Q: What does DFT-r2SCAN give for SnRh₂Y₃ in P4/mmm?
A: The mean atomic volume is 22.2 A^3/atom.

Q: What does DFT-r2SCAN give for Ti4Ni15Al in P4/mmm?
A: The mean atomic volume is 11.3 A^3/atom.

Task: estimate the DFT-r2SCAN result for Co₂₃Zr₆ in Fm3̄m.
Answer: mean atomic volume 13.1 A^3/atom
Measurements on it find a volume of 13.17 Å³/atom (diffraction).

Task: estimate the DFT-r2SCAN result for CoTi₃Zr₃Se₂ in P6̄2m.
Answer: mean atomic volume 17.3 A^3/atom

Q: What does DFT-r2SCAN give for stannite CoCu₂GeSe₄?
A: The mean atomic volume is 21.4 A^3/atom.

Task: estimate the r2SCAN+rVV10 result for C₁₂H₈CdCl₂N₂ in C2/c.
Answer: mean atomic volume 11.7 A^3/atom

Task: estimate the DFT-r2SCAN result for Ti3V3Ge5 in C2/m.
Answer: mean atomic volume 14.8 A^3/atom

Q: What does DFT-r2SCAN give for Ta2NiAl in P4mm?
A: The mean atomic volume is 15.1 A^3/atom.

Task: estimate the DFT-r2SCAN result for Al₂La₃Ba in Pmc2₁.
Answer: mean atomic volume 32.5 A^3/atom

Q: What does r2SCAN+rVV10 give for BiZnBa₂Sb in Cmc2₁?
A: The mean atomic volume is 36.8 A^3/atom.

Q: What does DFT-r2SCAN give for Cu4Zn5Ga in C2/m?
A: The mean atomic volume is 13.7 A^3/atom.

Q: What does r2SCAN+rVV10 give for MnVSe4 in C2/m?
A: The mean atomic volume is 20.7 A^3/atom.

Q: What does r2SCAN+rVV10 give for NH₆O₂F in Pnma?
A: The mean atomic volume is 7.5 A^3/atom.

Task: estimate the DFT-r2SCAN result for Zn₅AuBa₂ in Cmcm.
Answer: mean atomic volume 23.6 A^3/atom

Q: What does r2SCAN+rVV10 give for GaNa₃Br₄ in Cmmm?
A: The mean atomic volume is 27.0 A^3/atom.

Task: estimate the DFT-r2SCAN result for Ga₄ZnPt₂ in R3̄m.
Answer: mean atomic volume 17.8 A^3/atom

Q: What does DFT-r2SCAN give for ZnZrHf₄ in P4/mmm?
A: The mean atomic volume is 21.2 A^3/atom.

Q: What does DFT-r2SCAN give for Ca₉Ge₃N₂ in P3̄m1?
A: The mean atomic volume is 23.8 A^3/atom.

Q: What does DFT-r2SCAN give for TaTlRb₂O₄ in I4̄?
A: The mean atomic volume is 22.2 A^3/atom.

Task: estimate the r2SCAN+rVV10 result for PuAuI₆ in P1̄.
Answer: mean atomic volume 38.5 A^3/atom

Q: What does DFT-r2SCAN give for MnGeOS in Pbca?
A: The mean atomic volume is 17.0 A^3/atom.

Task: estimate the DFT-r2SCAN result for CaRuO3 in R-3c.
Answer: mean atomic volume 11.4 A^3/atom
Measurements on CaRuO3 (Pnma) find a volume of 11.29 Å³/atom (diffraction).

Task: estimate the DFT-r2SCAN result for LiTlSeO4 in P63.
Answer: mean atomic volume 16.4 A^3/atom

Task: estimate the r2SCAN+rVV10 result for C17H15N3S2 in P-1.
Answer: mean atomic volume 9.9 A^3/atom